Computed values

| Formula | Symmetry | Case | Theory | Remark | Result | observed |
|---|---|---|---|---|---|---|
| LaCu4Ni | Cmmm, no. 65 | -2% biaxial strain in the (001) plane | PBEsol | - | volume 14.5 Å³/atom | - |
| HfV4C3 | P63/mmc, no. 194 | at 5 GPa | PBEsol | - | volume 10.7 Å³/atom | - |
| TiBiSc2O6 | R32, no. 155 | - | PBE | - | lattice constant a 5.609 Å; lattice constant c 14.14 Å; density 5.723 g/cm³; mean distance to the nearest neighbour 2.007 Å; shortest distance from Ti to its first shell of neighbours 1.860 Å; longest distance from Ti to its first shell of neighbours 1.860 Å | - |
| MoP | P63/mmc | started as P63mc | PBEsol | - | formation energy -0.71 eV/atom | - |
| Pb2SeTe | C2/m, no. 12 | P2/m order with 50% unlike pairs | PBEsol | - | energy relative to the R-3m order 0.000 meV/atom | - |
| rhombohedral GeTe | - | - | WC | - | lowest optical phonon at the zone centre (negative if imaginary) 78.26 cm⁻¹ | - |
| TiIrO4 | P21/c | -1% uniaxial strain along [001] | PBEsol | - | density of states within about 0.4 eV of the Fermi level 0.380 states/eV per atom; energy relative to the unstrained cell 0.622 meV/atom; uniaxial stress, positive in tension -1.748 GPa | - |
| In3GaAlSb5 | Cm, no. 8 | - | PBE | - | shortest distance from Ga to its first shell of neighbours 2.693 Å; longest distance from Ga to its first shell of neighbours 2.741 Å | - |
| Pd2GeSi | P21/m, no. 11 | +2.25% uniaxial strain along [010] | PW91 | - | density of states within about 0.2 eV of the Fermi level 0.273 states/eV per atom | - |
| VNbCSi | R3m, no. 160 | -1.5% biaxial strain in the (0001) plane | LDA | - | density of states within about 0.2 eV of the Fermi level 0.937 states/eV per atom; mean Fermi velocity 3.308 10⁵ m/s | - |
| BiSbSe3 | Cm | - | HSE06@PBE | doubtful: the step to a band edge, which was taken from another method's bands, may not hold here | calculated smallest direct gap 0.519 eV | - |
| GeSiO4 | F-43m, no. 216 | - | PBEsol | - | calculated band gap 4.03 eV | - |
| MgGeO3 | C2/m, no. 12 | -2% biaxial strain in the (001) plane | PBEsol | doubtful | hole mass (harmonic mean over directions) 2.801 m_e; energy relative to the unstrained cell 8.346 meV/atom | - |
| NaFeO2 | C2/m, no. 12 | +2.4% biaxial strain in the (100) plane, other dimensions held | PBE | - | net magnetic moment 0.00 μB/atom | unstrained NaFeO2 (R-3m): saturation moment per atom = 1.25 μB (in a saturating field, pulsed-field magnetization to 25 T) |
| Fe3Co3Si2 | R3m, no. 160 | - | PBEsol | - | largest spin moment on one atom 2.689 μB | - |
| Fe3Co | Pm-3m, no. 221 | - | LDA | doubtful | density of states within about 0.2 eV of the Fermi level 1.549 states/eV per atom; mean Fermi velocity 3.278 10⁵ m/s | - |